Calculated properties

tetragonal Rh3Si (space group P4/mmm) | MACE-MPA-0 (machine-learned potential) | formation energy -0.4 eV/atom
α-quartz silica, +1% uniaxial strain parallel to [0001] | SOGGA11-X | computed smallest direct gap 9.916 eV [measured: unstrained SiO2 (P42/mnm): optical gap 8.75 eV (single crystal, 290 K, optical absorption threshold)]
CrB-type VB (space group Cmcm) | DFT-PBEsol | density of states within about 0.2 eV of the Fermi level 0.297 states/eV per atom | mean Fermi velocity 4.053 10⁵ m/s | Drude plasma energy (mean over directions) 4.139 eV | resistivity times mean free path, ρλ (mean over directions) 13.00 10⁻¹⁶ Ω m²
tetragonal Al2ZnV (space group I-4m2) | HISS | elastic Debye temperature 538.4 K
trigonal Ti4HfS3Se7 (space group P3m1) | rVV10 (remark: without LO-TO splitting) | highest zone-center phonon 323 cm-1
tetragonal C2HgN2 (space group I-42d), under 1.5 GPa pressure | r2SCAN+rVV10 | volume 18 Å³/atom [measured: C2HgN2 (I-42d) at ambient pressure: volume 20.64 Å³/atom (diffraction)]
tetragonal SnSiS4 (space group I-4) | PET-OMAD-S (machine-learned potential) | mean lattice thermal conductivity at 300 K 2.853 W/(m K) | lattice thermal conductivity across the c axis at 300 K 2.617 W/(m K) | lattice thermal conductivity along the c axis at 300 K 3.326 W/(m K) | mean lattice thermal conductivity at 300 K with a single isotope of each element 2.888 W/(m K)
trigonal SnTiHfO6 (space group P312) | SevenNet-l3i5 (machine-learned potential) | bulk modulus 191 GPa
Pd4AuIn (space group C2/m), at 6 GPa | WC | density of states within about 0.2 eV of the Fermi level 0.472 states/eV per atom
monoclinic BiRh2Fe2Ba2As3 (space group C2) | DFT-HSE06 | formation energy -0.4 eV/atom
Sr2Au2AsP (space group Amm2) | DFT-HSE06 (remark: doubtful: it includes the strain energy of another functional's geometry) | energy of mixing from SrAuP and SrAuAs in the Cmc21 structure 1.593 meV/atom
cubic CuPdTi6 (space group Pm-3) | DFT-PBEsol | volume 15 Å³/atom
orthorhombic CaK2H3F (space group Immm), +1% (001) biaxial strain, out-of-plane dimension fixed | DFT (LDA) | computed smallest direct gap 2.966 eV
trigonal GeGaAsTe (space group P3m1) | r2SCAN+D3(BJ) | volume 27 Å³/atom
tetragonal Cu6MoNb (space group P4/mmm) | DFT-PBEsol | computed band gap 0.0 eV
rhombohedral RhYH6 (space group R-3m) | SevenNet-0 (machine-learned potential) | elastic constant C44 13.32 GPa | Poisson's ratio (Hill average) 0.382 | longitudinal speed of sound in a polycrystal 4.575 km/s | transverse speed of sound in a polycrystal 2.000 km/s | elastic Debye temperature 325.1 K
orthorhombic Sn3TiO8 (space group C222) | PET-OMAD-S (machine-learned potential) | transverse speed of sound in a polycrystal 2.759 km/s | elastic Debye temperature 392.3 K
monoclinic InScN2 (space group P2/m) | TASK | hole mass (harmonic mean over directions) 0.621 m_e
trigonal RuPbTeO6 (space group P312), under 10 GPa pressure | DFT-r2SCAN | largest spin moment on one atom 1.222 μB
KBeAs (space group P-6m2) | PET-MAD-S 1.6+D3(BJ) (machine-learned potential) | volume 22 Å³/atom
cubic ZnSr2SeO6 (space group Fm-3m) | DFT-HSE06 | density 5.974 g/cm³ | mean distance to the nearest neighbour 2.007 Å | lattice constant a 7.731 Å | mean distance from Sr to its 12 nearest neighbours 2.737 Å
cubic AgZn4Y (space group F-43m), lattice fixed to that of YPd4Ag | WC | computed band gap 0.0 eV
rhombohedral Ge2SnN4 (space group R3m) | DFT-r2SCAN (remark: doubtful) | mean lattice thermal conductivity at 300 K 22.86 W/(m K) | lattice thermal conductivity along the c axis at 300 K 25.28 W/(m K) | mean lattice thermal conductivity at 300 K with a single isotope of each element 23.72 W/(m K)
Li2MnSnSe4 (space group I-4), +3% biaxial strain in the (001) plane | TASK | largest spin moment on one atom 4.532 μB
CuAg8 (space group I4/mmm) | EAM (force field) | shear modulus (Hill average) 34.11 GPa | Young's modulus (Hill average) 92.87 GPa | elastic constant C11 168.5 GPa | elastic constant C12 66.59 GPa | elastic constant C13 99.50 GPa | elastic constant C33 136.0 GPa
cubic CdBa2H6 (space group Fm-3m), lattice fixed to that of Ba2MgH6 | DFT-PBEsol (remark: without LO-TO splitting) | highest zone-center phonon 1198 cm-1
monoclinic barium gallate (space group P21) | DFT-HSE06 | bulk modulus 77 GPa
rhombohedral Ag3Na2KSbP (space group R3m) | DFT-PBEsol | lowest optical phonon at the zone centre (negative if imaginary) 56.09 cm⁻¹
V6CuNi (space group Pm-3) | DFT-HSE06 (remark: without LO-TO splitting) | highest zone-center phonon 304 cm-1
trigonal AlGa2P3 (space group P3m1) | DFT-r2SCAN | lattice constant a 3.860 Å | lattice constant c 9.449 Å | density 3.533 g/cm³ | mean distance to the nearest neighbour 2.361 Å
orthorhombic Be4Ra2As3P (space group Amm2) | DFT-HSE06 | computed band gap 0.9 eV
In2Ga2AsP2Sb (space group P2), at 1 GPa | HSEsol | computed band gap 0.6 eV